Calculated properties

Calculations on TiVNi2Si2Ge2 in Fmmm with N12 (remark: doubtful: it includes the strain energy of another functional's geometry) yield a mixing energy relative to TiVNi2Si4 and TiVNi2Ge4 in the I4/mmm structure of 5.486 meV per atom.

Calculations on TaWN(1 0 0) in P4/nmm (film 4.6 angstroms in thickness) with r²SCAN yield a DOS within ~0.2 eV of E_F of 0.604 states/eV per atom.

With r²SCAN, we obtain for Ir7Al in Fm-3m a DOS within ~0.4 eV of E_F of 0.746 states/eV per atom.

Calculations on Pd8Al2Sb in C2/m with BEEF-vdW (remark: doubtful: it includes the strain energy of another functional's geometry) yield a formation energy per atom of -0.56 eV per atom.

Calculations on a freestanding sheet of SnGeSe2 in P21/m (layer count 1) with vdW-DF-C09 (remark: doubtful: it includes the strain energy of another functional's geometry) yield a formation energy per atom of -0.21 eV per atom.

With PBEsol, we obtain for MnCoGe in P-62m a transverse sound velocity v_t of the polycrystalline aggregate of 2.755 km/s and a θ_D from elastic constants of 397.1 K.

With LDA, we obtain for the (11-20) surface of SrCaAu2Sn2 in P-3m1 (7.2 Å film) a calculated band gap of 0.00 eV.

Calculations on Hf substituting for Zr (site 3 of 3) in Zr5Ru in P4/mmm (1 in 20) with r²SCAN yield a ΔE_sub of 0.07 eV.

In experiments on La2Ni3 (Cmce), a = 5.114, b = 9.732, c = 7.907 Å (diffraction, on the paper's own axes). Calculations on La2Ni3 in Cmce with PBEsol yield a cell parameter a of 4.936 Å, a b lattice parameter of 9.514 Å, a lattice parameter c of 7.785 Å, a mass per unit volume of 8.246 g cm⁻³, an average distance from each atom to its closest neighbor of 2.641 Å and a shortest interatomic contact of 2.464 Å.

With r²SCAN, we obtain for a neutral carbon vacancy (V_C) (next to 6 Ta) in HfTa3C2As2 in P3m1 (32 atoms per supercell, pure elements as reference) a formation energy E_f of 2.23 eV.

With TASK, we obtain for Ca4MgTe5(11-20) in R-3m (film 4.4 angstroms in thickness) an ionization potential of 4.99 eV.

With PBEsol, we obtain for Hg2Zn3S5 in Imm2 a calculated E_g^dir of 0.606 eV.